GaYN₂ (gallium yttrium nitride) (P-4m2) by GGA-PBEsol -> lowest optical phonon at the zone centre (negative if imaginary) 161.3 cm⁻¹, mean electronic relative permittivity 7.182, mean lattice thermal conductivity at 300 K 21.23 W/(m K), lattice thermal conductivity across the c axis at 300 K 25.93 W/(m K), lattice thermal conductivity along the c axis at 300 K 11.85 W/(m K), mean lattice thermal conductivity at 300 K with a single isotope of each element 21.44 W/(m K)
In₂BP₂As (I-4m2) by GGA-PBEsol -> lowest optical phonon at the zone centre (negative if imaginary) 41.33 cm⁻¹
delta-TiH₂ (Fm-3m), at 2 gigapascals by GGA-PBE -> lowest optical phonon at the zone centre (negative if imaginary) 1130 cm⁻¹
delta′-NbN by r²SCAN -> lowest optical phonon at the zone centre (negative if imaginary) 172.7 cm⁻¹, resistivity from phonons at 300 K (in the basal plane) 19.65 μΩ cm, resistivity from phonons at 300 K (along c) 15.68 μΩ cm, electron-phonon coupling constant λ 0.184, electrons' mean free path at 300 K 15.45 nm; vs observed: NbN (fcc, Fm-3m): resistivity 78 μΩ cm; NbN (phase not stated): electron–phonon coupling constant 0.95 (femtosecond pump-probe reflectivity)
TaWGe₄ (tantalum tungsten germanide) (P4/mmm) by MACE-MPA-0 (machine-learned potential) -> lowest optical phonon at the zone centre (negative if imaginary) 89.78 cm⁻¹
TiRu3Nb2 (P-3m1) by GGA-PBEsol -> lowest optical phonon at the zone centre (negative if imaginary) 72.32 cm⁻¹
rhombohedral LaAlO₃, (0001)-plane biaxial strain: +0.5% by GGA-PBEsol -> lowest optical phonon at the zone centre (negative if imaginary) 45.49 cm⁻¹, mean lattice thermal conductivity at 300 K 8.035 W/(m K), lattice thermal conductivity across the c axis at 300 K 7.291 W/(m K), lattice thermal conductivity along the c axis at 300 K 9.522 W/(m K), mean lattice thermal conductivity at 300 K with a single isotope of each element 8.041 W/(m K); vs observed: unstrained LaAlO3 (R-3c): thermal conductivity 11.5 W/(m K) (295 K, dc heated bar)
TiWRuAl (F-43m) by GGA-PBEsol -> lowest optical phonon at the zone centre (negative if imaginary) 138.5 cm⁻¹
CdZn₂SSe₂ (I-4m2) by GGA-PBE -> lowest optical phonon at the zone centre (negative if imaginary) 48.61 cm⁻¹
HfTiN₂ (hafnium titanium nitride) (P-6m2), keeping the HfZrN₂ lattice by GGA-PBEsol -> lowest optical phonon at the zone centre (negative if imaginary) 141.4 cm⁻¹, resistivity from phonons at 300 K (in the basal plane) 53.43 μΩ cm, resistivity from phonons at 300 K (along c) 21.69 μΩ cm, electron-phonon coupling constant λ 0.475, electrons' mean free path at 300 K 5.074 nm
CdGeN2 (R-3m) by PET-MAD-S 1.6+D3(BJ) (machine-learned potential) -> lowest optical phonon at the zone centre (negative if imaginary) 109.9 cm⁻¹
Ti-W-Pt-Cu compound TiWPtCu (P4mm) by GGA-PBEsol -> lowest optical phonon at the zone centre (negative if imaginary) 140.7 cm⁻¹
antifluorite Na₂Se, (111)-plane biaxial strain: +0.5% by GGA-PBEsol -> lowest optical phonon at the zone centre (negative if imaginary) 155.5 cm⁻¹, mean lattice thermal conductivity at 300 K 4.045 W/(m K), lattice thermal conductivity across the c axis at 300 K 4.000 W/(m K), lattice thermal conductivity along the c axis at 300 K 4.133 W/(m K), mean lattice thermal conductivity at 300 K with a single isotope of each element 4.087 W/(m K)
PtSnO₂ (platinum tin oxide) (R-3m) by PET-OMat-S (machine-learned potential) -> lowest optical phonon at the zone centre (negative if imaginary) 85.51 cm⁻¹
LiI (lithium iodide) (Fm-3m), under uniaxial strain of -1% in the [001] direction by GGA-PBEsol -> lowest optical phonon at the zone centre (negative if imaginary) 157.5 cm⁻¹
hcp Ag (P6₃/mmc) by EAM (force field) -> lowest optical phonon at the zone centre (negative if imaginary) 64.07 cm⁻¹